{"formula": "Ru4AlSi3", "sg": "P4/mmm", "xc": "r2SCAN", "average volume per atom [Å^3/atom]": 12.5}
{"formula": "Na4Zn3V3O12Cl", "sg": "R3c", "xc": "r2SCAN", "average volume per atom [Å^3/atom]": 15.2}
{"formula": "AgScS2", "sg": "Pnma", "xc": "r²SCANh", "average volume per atom [Å^3/atom]": 20.0}
{"formula": "Cs4Cu6O5", "sg": "P63/m", "xc": "r²SCAN+U", "average volume per atom [Å^3/atom]": 22.2}
{"formula": "CdZnHfS4", "sg": "Imma", "xc": "r²SCANh", "average volume per atom [Å^3/atom]": 21.4}
{"formula": "Ag3VO4", "sg": "C2/c", "xc": "r²SCAN+U", "average volume per atom [Å^3/atom]": 14.5, "experiment": "volume = 14.55 Å³/atom (153 K, diffraction)"}
{"formula": "SnTaS2", "sg": "P63/mmc", "xc": "PBEsol", "average volume per atom [Å^3/atom]": 20.4, "experiment": "volume = 20.49 Å³/atom (diffraction)"}
{"formula": "MgZnSb4", "sg": "P21/c", "xc": "r²SCAN+rVV10", "average volume per atom [Å^3/atom]": 33.2}
{"formula": "ordered Cs0.875Li0.125Pb", "sg": "Pa-3", "xc": "r²SCAN+rVV10", "average volume per atom [Å^3/atom]": 47.6}
{"formula": "BeAlSiO3N", "sg": "Pca21", "xc": "r2SCAN", "average volume per atom [Å^3/atom]": 10.2}
{"formula": "Ag2NiGa2Te5", "sg": "C2", "xc": "HSE06", "average volume per atom [Å^3/atom]": 30.0}
{"formula": "Ba4Pb3Ti4Nb4O24", "sg": "P-43m", "xc": "r2SCAN", "average volume per atom [Å^3/atom]": 13.2}
{"formula": "PtSeS", "sg": "F-43m", "xc": "HSE06", "average volume per atom [Å^3/atom]": 22.3}
{"formula": "Ir4ZnAl3", "sg": "Im-3m", "xc": "r2SCAN", "average volume per atom [Å^3/atom]": 13.4}
{"formula": "TiSF", "sg": "Pmmn", "xc": "r²SCAN+rVV10", "average volume per atom [Å^3/atom]": 16.2}
{"formula": "TlCuZn2O4", "sg": "I-42m", "xc": "r2SCAN", "average volume per atom [Å^3/atom]": 13.3}